{"formula": "1T-FeCl2", "sg": "P-3m1", "case": "sheet, 1 layer", "xc": "rev-vdW-DF2", "calculated electronic band gap [eV]": 0.00}
{"formula": "stishovite (SiO2)", "sg": "P42/mnm", "xc": "DFT-PBEsol", "calculated electronic band gap [eV]": 5.13, "experiment": "optical gap 8.75 eV (single crystal, 290 K, optical absorption threshold)"}
{"formula": "tolbachite (CuCl2)", "xc": "PBE+D3(BJ)", "remark": "doubtful: the gap is so narrow that the bands may be crossed or inverted", "calculated electronic band gap [eV]": 0.07}
{"formula": "SnPbSTe", "sg": "R3m", "case": "(11-20) surface, 6.5 Å slab", "xc": "DFT-HSE06", "calculated electronic band gap [eV]": 0.69}